DFT results

Q: What does DFT (LDA) give for Ge4SSe3 in Pm?
A: The calculated direct band gap is 0.867 eV.

Task: estimate the DFT (PBE) result for Dy2Fe3Ni9As7 in P-6.
Answer: cell volume per atom 13.9 Å³/atom

Task: estimate the Stillinger-Weber (force field) result for Cd3ZnS2Se2 in Pm (+1.2% equibiaxial strain in (001)).
Answer: cell volume per atom 25.4 Å³/atom

Q: What does DFT (PBE) give for SrCaHfZrO6 in F-43m?
A: The cell volume per atom is 14.2 Å³/atom.

Task: estimate the DFT (LDA) result for TaVO5 in P2_1/m.
Answer: hole effective mass mh* harmonically averaged over directions 2.515 mₑ

Q: What does DFT (r2SCAN) give for Fe3Ni2 in C2/m (uniaxial strain ε = -2.25% along [001])?
A: The total magnetic moment per atom is 1.95 μB/atom.
When unstrained Fe0.6Ni0.4 (alloy, Fm-3m) is measured, the saturation moment per atom is 1.8 μB (experimental value quoted from Swartzendruber et al.).

Q: What does SevenNet-l3i5 (machine-learned potential) give for ScInN2 in R-3m?
A: The polycrystalline shear modulus in the Voigt-Reuss-Hill approximation is 81.24 GPa, the polycrystalline Young's modulus (Hill) is 210.8 GPa, the stiffness matrix element C11 is 308.1 GPa, the stiffness matrix element C12 is 125.3 GPa, the stiffness matrix element C13 is 103.8 GPa and the stiffness matrix element C33 is 284.9 GPa.

Task: estimate the DFT (PBE) result for Hf3Ti6Fe4As in P6_3/mmc.
Answer: lattice constant a 8.154 Å and c 7.878 Å

Q: What does CHGNet 0.3.0 (machine-learned potential) give for SiSn in Pm-3m (at 2 GPa)?
A: The cell volume per atom is 21.1 Å³/atom.

Q: What does SevenNet-l3i5 (machine-learned potential) give for CrFeCuIn in P4mm (remark: not the ground state; without LO-TO splitting)?
A: The highest optical phonon frequency at Γ is 236 cm⁻¹.

Task: estimate the PET-OMAD-S+D3(BJ) (machine-learned potential) result for InGaS2 in P6_3mc (fixed InGaSe2 cell) (remark: without LO-TO splitting).
Answer: highest optical phonon frequency at Γ 301 cm⁻¹

Task: estimate the r2SCAN+rVV10 result for ScInSe2Te in R3m.
Answer: calculated VBM–CBM gap 0.45 eV

Q: What does DFT (PBEsol) give for thortveitite-type Sc2Si2O7?
A: The hole effective mass mh* harmonically averaged over directions is 3.106 mₑ.

Task: estimate the DFT (PBEsol) result for NaNiO2 in P-1.
Answer: maximum local spin moment 0.657 μB
In experiments on NaNiO2 (monoclinic Jahn-Teller distorted layered structure, C2/m), the ordered moment is 1 μB (powder, for Ni, neutron diffraction).

Task: estimate the DFT (PBEsol) result for PdSe in F-43m.
Answer: mean density of states in a window of roughly ±0.2 eV centred on EF 0.869 states/eV per atom, Fermi-surface average of vF 6.452 10⁵ m/s and energy difference ΔE with respect to the P42/m phase 254.1 meV per atom

Task: estimate the DFT (LDA) result for a freestanding sheet of WS2 (biaxially strained in plane by +3%).
Answer: EA 4.49 eV

Task: estimate the SevenNet-l3i5 (machine-learned potential) result for InAl2Sb3 in P3m1 (remark: without LO-TO splitting).
Answer: highest optical phonon frequency at Γ 269 cm⁻¹

Task: estimate the PW91 result for Sc2InAlO6 in P-6m2.
Answer: calculated VBM–CBM gap 2.58 eV

Q: What does SCAN give for PtPdBr8 in Imm2 (remark: doubtful: it includes the strain energy of another functional's geometry)?
A: The E_form is -0.37 eV per atom.

Q: What does SCAN give for PtNiGeSi in Pm (P = 15 GPa)?
A: The mean density of states in a window of roughly ±0.2 eV centred on EF is 0.289 states/eV per atom.

Task: estimate the PET-OMAD-S (machine-learned potential) result for AgBSi in P6_3/mmc (P = 5 GPa).
Answer: cell volume per atom 13.3 Å³/atom

Q: What does PET-MAD-S 1.6 (machine-learned potential) give for L10 CuNi (uniaxial strain ε = +2% along [100])?
A: The E(ε) − E(0) is 2.397 meV per atom and the uniaxial stress σ (positive in tension) is 3.392 GPa.

Task: estimate the DFT (PBEsol) result for anatase TiO2 (remark: without LO-TO splitting).
Answer: highest optical phonon frequency at Γ 622 cm⁻¹
When it is measured, the highest zone-centre phonon is 639 cm⁻¹ (anatase, powder, Raman).

Q: What does PBE+U give for CaGd2Au7Si4 in Pnnm?
A: The E_form is -0.56 eV per atom.